First-principles data

| Formula | Space group | System | Method | Remark | Result | experiment |
|---|---|---|---|---|---|---|
| HfSSe | P3m1 | (0001) plane strained biaxially by +3% | PBE+D3(BJ) | - | mean atomic volume 23.9 Å³ per atom | - |
| ordered Mg0.5Cd0.5Te | P3m1 | - | PBE0@PBE | - | calculated electronic band gap 2.77 eV | - |
| Co3Ge2 | P-6m2 | +1.5% [0001] uniaxial strain, lateral dimensions fixed | optB88-vdW | - | magnetic moment per atom 0.37 μB per atom | - |
| Al2Ba | Fd-3m | - | r2SCAN | - | ρ 4.122 g cm⁻³; avg. NN distance rNN 3.182 Å; a 8.511 Å; average of the 16 shortest interatomic distances from the Ba site 3.568 Å | a = 8.702 Å |
| lithium hydroxide | P4/nmm | (001) plane strained biaxially by -1% | rev-vdW-DF2 | - | hole effective mass mh* harmonically averaged over directions 1.851 mₑ; energy relative to the unstrained structure 0.687 meV atom⁻¹; avg. in-plane stress (+ = tension) -0.823 GPa | - |
| ordered In0.25Ga0.25Al0.5N | Pm | shear strain of +4.5% between the [001] and [010] directions | PBE | - | calculated smallest valence-to-conduction band gap at the same k-point 1.553 eV | - |
| Li2InMg | Fm-3m | at 2 GPa | LDA | - | mean atomic volume 16.5 Å³ per atom | - |
| Ni3Pt2Ru3 | P4mm | - | PET-OMat-S (machine-learned potential) | - | mean atomic volume 13.2 Å³ per atom | - |
| AlN3Sc2 | R3 | - | r2SCAN | - | elastic Debye temperature θD 617.6 K | - |
| Al6AsP5 | R3 | - | SevenNet-0 (machine-learned potential) | - | lowest Γ-point phonon frequency excluding acoustic modes (imaginary reported as negative) 102.4 cm^-1 | - |
| rock-salt CsF | Fm-3m | at 1 GPa | PBEsol | - | hole effective mass mh* harmonically averaged over directions 1.702 mₑ | - |
| Au2FeNi | P4/mmm | - | PET-OMat-S (machine-learned potential) | not the ground state | lowest Γ-point phonon frequency excluding acoustic modes (imaginary reported as negative) 76.29 cm^-1 | - |